Simulation summary

Task: estimate the DFT-r2SCAN result for Cs4PtO4 (C2/m) (-3% biaxial strain in the (001) plane).
Answer: V/N 23 Å³ per atom

Q: What does DFT-HSE06 give for the strontium calcium arsenide SrCaAs4 (#12) (remark: without LO-TO splitting)?
A: The maximum zone-center phonon frequency (no LO-TO splitting) is 205 cm⁻¹.

Task: estimate the DFT (LDA) result for Hg2PbBi5 intermetallic (#8).
Answer: DOS within ~0.2 eV of EF 0.454 states/eV per atom

Q: What does MACE-MPA-0 (machine-learned potential) give for Ta4TiCrFe2 intermetallic (#123)?
A: The incompressibility is 226 GPa.

Task: estimate the DFT-PBEsol result for a two-dimensional structure of hafnium titanium telluride Hf3TiTe8.
Answer: vacuum work function 4.8 eV

Q: What does DFT-PBEsol give for NiAs-type IrSb?
A: The V/N is 19 Å³ per atom.

Task: estimate the DFT-HSE06 result for IrGe (P63mc).
Answer: V/N 21 Å³ per atom
In experiments on IrGe (Pnma), the volume is 15.37 Å³/atom (diffraction).

Task: estimate the DFT-r2SCAN result for SrAu2Ga2 (P4/nmm) (at 2 GPa).
Answer: V/N 21 Å³ per atom

Task: estimate the HSEsol+SOC result for Cr4Al intermetallic (#87).
Answer: DOS within ~0.2 eV of EF 0.432 states/eV per atom

Q: What does DFT-r2SCAN give for W2Pt4Ni3 intermetallic (#12)?
A: The distance from platinum to the closest atom in its first coordination shell is 2.579 angstrom and the longest Pt–X distance (X = first-shell neighbor) is 2.786 angstrom.

Q: What does DFT-r2SCAN give for the strontium cobalt copper oxide Sr2Co2CuO5 (#38) (lattice fixed to that of Ca2Co2CuO5)?
A: The nearest-neighbor distance averaged over all atoms is 2.003 angstrom and the ⟨dNN⟩ (Sr site, 8-fold coordination) is 2.513 angstrom.

Q: What does v2-sregTM give for the cadmium tin sulfide CdSn4S5 (#139) (remark: doubtful: the gap is so narrow that the bands may be crossed or inverted)?
A: The calculated VBM–CBM gap is 0.1 eV.

Q: What does MACE-MPA-0+D3(BJ) (machine-learned potential) give for the rubidium scandium telluride RbSc5Te8 (#12) (+1% strain applied along the [100] axis)?
A: The V/N is 30 Å³ per atom.

Q: What does rSCAN give for the scandium yttrium gallium nitride Sc3YGaN5 (#44) (remark: doubtful: it includes the strain energy of another functional's geometry)?
A: The formation energy per atom is -1.7 eV/atom.

Task: estimate the DFT-PBEsol result for the cadmium magnesium selenide Cd3Mg2Se5 (#44).
Answer: incompressibility 50 GPa

Task: estimate the DFT-PBEsol result for MgScRhPt intermetallic (#216).
Answer: DOS within ~0.2 eV of EF 0.469 states/eV per atom, average Fermi velocity 4.094 10⁵ m/s, Hill shear modulus 40.20 GPa, Hill Young's modulus EH 110.4 GPa, stiffness matrix element C11 165.0 GPa and stiffness matrix element C12 134.8 GPa

Task: estimate the SevenNet-l3i5 (machine-learned potential) result for the nickel thallium phosphide Ni5TlP (#123).
Answer: V/N 13 Å³ per atom

Task: estimate the LDA (VWN) result for LaNa3S3 (R-3).
Answer: electron effective mass 0.42 mₑ

Q: What does RPA@r2SCAN give for the hafnium magnesium silicide Hf2MgSi2 (#71)?
A: The formation energy per atom is -0.5 eV/atom.

Q: What does DFT-PBEsol give for wurtzite HgTe (#186)?
A: The mass density is 7.895 g/cm3, the nearest-neighbor distance averaged over all atoms is 2.818 angstrom, the a is 4.597 angstrom, the lattice parameter c is 7.543 angstrom and the closest interatomic contact involving mercury is 2.818 angstrom.
In experiments on HgTe (coloradoite, F-43m), the density is 8.0855 g/cm³ (X-ray).

Task: estimate the DFT-PBEsol result for O2SeY4 (#166).
Answer: DOS within ~0.2 eV of EF 0.545 states/eV per atom, Hill shear modulus 51.47 GPa, Hill Young's modulus EH 131.2 GPa, stiffness matrix element C11 177.9 GPa, stiffness matrix element C12 53.48 GPa and stiffness matrix element C13 60.58 GPa

Q: What does r2SCAN+D3(BJ) give for C4Cl3CoO4Si (#146) (under 3 GPa)?
A: The V/N is 16 Å³ per atom.

Q: What does DFT-r2SCAN give for Co2Pd3Ni4 (C2/m)?
A: The DOS within ~0.2 eV of EF is 0.881 states/eV per atom, the spin polarization near the Fermi level is -73.83 % and the maximum site-projected spin moment is 2.062 μ_B.

Task: estimate the DFT-r2SCAN result for P2SiZr6 (#189).
Answer: calculated VBM–CBM gap 0.0 eV